Sc3In3HfSe8 in R-3m was studied in PET-OMAD-S+D3(BJ) (machine-learned potential), where its bulk elastic modulus equals 41 GPa.
barium aluminum niobate (Ba2AlNbO6) in Fm-3m (uniaxial strain ε = +2% along [111]) was studied in PBEsol, where its V/N equals 12.6 Å^3/atom.
Within PBEsol, ScBiSbInO6 in R3 is found to have an average electronic part of the relative permittivity of 5.599, a zero-frequency electronic refractive index (directional average) of 2.366 and a Δn (n_e − n_o) of -0.112.
CrRh4 in I4/m (uniaxial strain ε = -1% along [100]) was studied in r2SCAN+rVV10, where its mean density of states in a window of roughly ±0.2 eV centred on E_F equals 0.941 states/eV per atom, its near-E_F spin polarization equals 25.14 % and its largest single-site spin moment (m_max) equals 2.813 Bohr magnetons.
Within PBEsol, PtCu5 in P-62m is found to have a lowest Γ-point phonon frequency excluding acoustic modes (imaginary reported as negative) of 100.0 cm^-1, a phonon contribution to the basal-plane electrical resistivity at 300 K of 3.438 uOhm cm, a c-axis electron-phonon resistivity at 300 K of 4.271 uOhm cm, an electron-phonon coupling strength λ of 0.159 and an electronic mean free path ℓ at 300 K of 24.41 nm.
Y4Rh4Pb3Si in I4mm was studied in r²SCAN, where its V/N equals 22.2 Å^3/atom.
Within r²SCAN, Au3As in Pm-3m is found to have a formation energy per atom of 0.39 eV per atom.
Within r²SCAN, FeNi5Ga2 in I4/mmm is found to have a V/N of 11.3 Å^3/atom.
Experiment gives Cd0.5Zn0.5S0.5Se0.5 (wurtzite, P63mc) a band gap of 2.45 eV (film, 300 K, optical transmission). CdZnSSe in P3m1 was studied in HSE06, where its theoretical E_g^dir equals 1.887 eV.
Within HSE06, ordered MgSe0.25Te0.75 in P-4m2 is found to have a theoretical E_gap of 3.03 eV.
In3SiCN3 in Pm was studied in r²SCAN, where its V/N equals 14.0 Å^3/atom.
TiW in Pmm2 was studied in rev-vdW-DF2 (remark: doubtful: the average over energy may be far from the value at the Fermi level itself, and can even change the other way), where its mean density of states in a window of roughly ±0.2 eV centred on E_F equals 0.878 states/eV per atom.
Within HSE06, Cs3FBr2 in P-3m1 is found to have a lattice parameter a of 4.829 Å, a c-axis lattice parameter of 12.22 Å, a mass density of 3.887 g/cm3 and a mean NN distance of 3.396 Å.
Within PBEsol, ScAsS3Se in P1 is found to have a transverse wave speed c_T in a polycrystalline solid of 2.131 km/s and a Debye temperature from elastic wave velocities of 245.3 K.
Ga3AlAs3Sb in R3m was studied in PBEsol (remark: doubtful), where its c-axis κ_lat at 300 K equals 15.63 W/(m·K).
Within r²SCAN, ordered In0.25Ga0.75N in R3m (remark: doubtful) is found to have an average electronic part of the relative permittivity of 6.297 and a zero-frequency electronic refractive index (directional average) of 2.509.
Within HSE06, Pb2InO3F in P4/nmm is found to have a mass density of 8.733 g/cm3, a mean NN distance of 2.213 Å, a lattice parameter a of 4.146 Å, a c-axis lattice parameter of 13.19 Å and a first-shell ⟨d⟩ at the Pb site of 2.533 Å.
Within r²SCAN, Pb2SeTe in P4/nmm is found to have a lowest Γ-point phonon frequency excluding acoustic modes (imaginary reported as negative) of -43.62 cm^-1.
KAgF2 in P6_3/mmc was studied in PBEsol, where its reciprocal of the direction-averaged inverse hole effective mass equals 5.352 m_0, its shear modulus (VRH average) equals 5.18 GPa, its polycrystalline Young's modulus (Hill) equals 15.04 GPa, its elastic tensor component C11 equals 64.13 GPa and its elastic tensor component C12 equals 43.79 GPa.
Ga4S4TeSe in Imm2 was studied in r²SCAN, where its average distance between Se and its 2 nearest neighbours equals 2.358 Å.
Within PBEsol, MgZn2SSe2 in P3m1 (remark: without LO-TO splitting) is found to have a highest optical phonon frequency at Γ of 294 cm^-1.
Within HSE06, InAlAsSb in R3m is found to have a theoretical E_gap of 0.34 eV.
Within PET-MAD-S 1.6 (machine-learned potential), Pb3SnSSe3 in Cm is found to have a formation energy per atom of -0.62 eV per atom.
Within PBEsol, In4SnPb3 in C222 is found to have a formation energy per atom of 0.00 eV per atom.
Co3Zn in P-6m2 was studied in PBEsol, where its polycrystalline longitudinal elastic wave velocity v_l equals 5.647 km/s, its transverse wave speed c_T in a polycrystalline solid equals 2.826 km/s and its Debye temperature from elastic wave velocities equals 425.7 K.
Within GAM, barium dioxide (BaO2) in Cmcm (uniaxial strain ε = -1.2% along [010]) (remark: doubtful: it relaxed to a cell whose proportions differ from the given one's by over 8%) is found to have a theoretical E_gap of 2.18 eV.
Within PBEsol, Sr2HfZr2O8 in C2/m is found to have a V/N of 15.0 Å^3/atom.
Within PBEsol+DMFT, VWCN in P3m1 (+1.6% uniaxial strain along [11-20]) is found to have a theoretical E_gap of 0.00 eV.
Within r²SCAN, Sr2CuAl in R3m (on the lattice of Sr2PtAl) (remark: without LO-TO splitting) is found to have a highest optical phonon frequency at Γ of 264 cm^-1.
Within r²SCAN, SiGeO4 in C2221 is found to have a V/N of 14.3 Å^3/atom.
Within WC, V2W3C2N3 in P-6m2 is found to have a mean density of states in a window of roughly ±0.2 eV centred on E_F of 0.270 states/eV per atom.
Lu3AlN in Pm-3m was studied in PET-OMAD-S (machine-learned potential), where its formation energy per atom equals -0.94 eV per atom.